Simulation summary

K4ZnP2 (R-3m), (11-20) surface, 13.9 Å film
functional: PBE
electron affinity: 1.58 eV

(110) thortveitite-type In₂Ge₂O₇ surface, 10.5 Å thick layer
functional: LDA
electron affinity: 6.19 eV

gallium aluminum antimonide Ga₄AlSb₅ (R3m), (112̄0) slab, 8.7 Å thick layer
functional: PBE0
electron affinity: 3.49 eV

(110) C2 Ge1 Si1 surface (I4̄2d), 9.5-Å-thick slab passivated with hydrogen
functional: PBE
electron affinity: 2.63 eV

(010) Ge2 S1 Se1 surface (Cm), 5.8 Å thick layer
functional: LDA
electron affinity: 4.55 eV

Cd2ZnSSe2 (I-4m2), (100) surface, 6.3 Å film
functional: HSE06@PBE
electron affinity: 3.80 eV

(101̄0) wurtzite AlP surface (P6₃mc), 16.7 Å thick layer
functional: LAK
electron affinity: 3.65 eV

Bi3SbSeTe5 (Cm), (010) surface, 4.3 Å film
functional: PBEsol+D3
electron affinity: 3.61 eV

BN (P-6m2), sheet, 1 layer
functional: rVV10
electron affinity: 1.33 eV
measured: BN (cubic, F-43m): electron affinity -0.3 eV

indium bismuth bromide InBiBr₆, isolated sheet
functional: HSEsol
electron affinity: 3.88 eV

aluminum arsenide AlAs, slab cut parallel to the (110) plane, thickness: approx. 12 Å
functional: LDA
electron affinity: 4.54 eV

(100) Al1 B2 N3 surface (Imm2), 4.1 Å thick layer
functional: HSEsol
electron affinity: 3.96 eV

AsSbSTe2 (R3m), sheet, 3 layers
functional: PBE+D3(BJ)
remark: doubtful
electron affinity: 4.07 eV

SnS2 (Fd-3m), (001) surface, 5.2 Å film
functional: PBE
electron affinity: 4.35 eV
measured: SnS2 (2H polytype, hexagonal layered, P-3m1): electron affinity 4.16 eV (single crystal, (001) face, 300 K, IPES and XPS secondary electron cut-off)

zinc-blende GaP (F-43m), (110) surface, 9.6 Å film
functional: LDA
electron affinity: 4.59 eV
measured: electron affinity 3.74 eV ((110) face, photoemission ionisation energy less the band gap)

cerium oxide CeO₂ (I4₁/amd), (001) slab, 5.9 Å thick layer
functional: PBE
electron affinity: 3.52 eV
measured: CeO2 (Fm-3m): electron affinity 4 eV (from conduction band minimum versus vacuum)